Calculated properties

According to GGA-PBE, the GaIn$_3$Sb$_4$(010) surface (Cm, monoclinic) (9.2 Å thin film) has an electron affinity of 3.91 eV. According to r2SCAN+rVV10, a sheet of HfNCl (R-3m) (2 layers) has an electron affinity of 4.29 eV. According to GGA-PBE, the (100) surface of BTaO4 (I41/amd) (9.3 Å film) has an electron affinity of 4.37 eV. At the HSE06@PBE level, the (110) surface of 3C-SiC (F-43m) (7.7 Å film, hydrogen-capped) shows an electron affinity of 2.68 eV. According to DFT-LDA, a two-dimensional (2D) nanosheet of Ge$_2$SSe (P2$_1$/m, monoclinic) (layer count 1) has an electron affinity of 3.70 eV. According to GGA-PBE, the ZnCdO$_2$(11$\bar{2}$0) surface (P3m1, trigonal) (3.4 Å thin film) has an electron affinity of 4.41 eV. At the HSE06@PBE level, the CsBrF(110) surface (I4/mmm, tetragonal) (12.1 Å thin film) shows an electron affinity of 2.70 eV. At the PBE+D3(BJ) level, a neutral S-on-Se antisite in a sheet of TlGaSSe (36-atom cell) (remark: doubtful) shows an electron affinity of 4.86 eV. At the PBE0+D3(BJ) level, the wurtzite indium(III) arsenide(10$\bar{1}$0) surface (14.9 Å thin film) shows an electron affinity of 3.86 eV. Measurements on InAs (cubic, F-43m) find an electron affinity of 4.9 eV. At the DFT-LDA level, a two-dimensional (2D) nanosheet of W$_2$Se$_3$S (Cm, monoclinic) (layer count 1) shows an electron affinity of 3.91 eV. According to GGA-PBE, the (11-20) surface of delafossite CuInO2 (R-3m) (6.7 Å film) has an electron affinity of 4.45 eV. According to WC, the (110) surface of LiSi2N3 (Cmc21) (4.6 Å film) has an electron affinity of 1.90 eV. According to HSE, a two-dimensional (2D) nanosheet of GeTiO$_3$ (R$\bar{3}$, rhombohedral) (2 monolayers) has an electron affinity of 3.51 eV. According to PW91, a sheet of 3R-MoTe2 (R3m) (3 layers) (remark: doubtful) has an electron affinity of 3.89 eV. In the lab, MoTe2 (P63/mmc) shows an electron affinity of 4.14 eV (film, 5.6 nm, UPS valence edge combined with the Tauc gap). According to GGA-PBE, the GeSiO$_4$(001) surface (P$\bar{4}$2$_1$m, tetragonal) (11.2 Å thin film) has an electron affinity of 5.39 eV. According to HSE, the (101) surface of beta-Cu2HgI4 (I-42m) (11.1 Å film) has an electron affinity of 4.14 eV. According to GGA-PBE, the 9R-zinc(II) sulfide(11$\bar{2}$0) surface (7.7 Å thin film) has an electron affinity of 3.61 eV. In the lab, ZnS (cubic, F-43m) shows an electron affinity of 3.9 eV (298 K). At the GGA-PBEsol level, the Pb$_2$SSe(11$\bar{2}$0) surface (R$\bar{3}$m, rhombohedral) (4.3 Å thin film) shows an electron affinity of 3.21 eV. At the HSE level, a two-dimensional (2D) nanosheet of MoWS$_2$Te$_2$ (Cm, monoclinic) (layer count 1) (remark: doubtful) shows an electron affinity of 3.06 eV. According to PBE+D3(BJ), a two-dimensional (2D) nanosheet of BiSbS$_3$ (Cm, monoclinic) (layer count 1) (remark: doubtful) has an electron affinity of 4.84 eV. According to GGA-PBE, a sheet of Al2TeSe (remark: doubtful) has an electron affinity of 3.60 eV. According to GGA-PBE, the (010) surface of In2GaAlN4 (Cm) (8.4 Å film) has an electron affinity of 4.51 eV. According to SCAN, the Al$_2$GaAs$_3$(11$\bar{2}$0) surface (P3m1, trigonal) (10.1 Å thin film) has an electron affinity of 4.36 eV. At the GGA-PBEsol level, the NaTlF$_2$(11$\bar{2}$0) surface (R$\bar{3}$m, rhombohedral) (3.5 Å thin film) shows an electron affinity of 1.80 eV. At the GGA-PBE level, the LaRbO$_2$(11$\bar{2}$0) surface (R$\bar{3}$m, rhombohedral) (5.6 Å thin film) shows an electron affinity of 1.36 eV. According to DFT-LDA, the Zn$_2$MgO$_3$(11$\bar{2}$0) surface (P3m1, trigonal) (4.8 Å thin film) has an electron affinity of 4.00 eV. According to GGA-PBEsol, the ZnHgSeTe(11$\bar{2}$0) surface (P3m1, trigonal) (12.9 Å thin film) has an electron affinity of 4.61 eV. According to rev-vdW-DF2, a (001) thin film of SiO$_2$ (silicon dioxide) (roughly 9 Å in thickness, outermost O sites occupied by Se) has an electron affinity of 4.28 eV. At the HSE03 level, the In$_3$PSb$_2$(010) surface (Imm2, orthorhombic) (6.7 Å thin film) shows an electron affinity of 4.36 eV. According to PBE+D3(BJ), the zincblende cadmium(II) selenide(110) surface (8.6 Å thin film) has an electron affinity of 4.26 eV. When CdSe (P63mc) is measured, the electron affinity is 4.87 eV (photoemission ionisation energy minus band gap). At the DFT-LDA level, a sheet of WMoS4 shows an electron affinity of 4.39 eV. At the r²SCAN level, a (001) thin film of ZnSnO$_3$ (zinc tin trioxide) (roughly 12 Å in thickness, outermost O sites occupied by S) shows an electron affinity of 5.56 eV.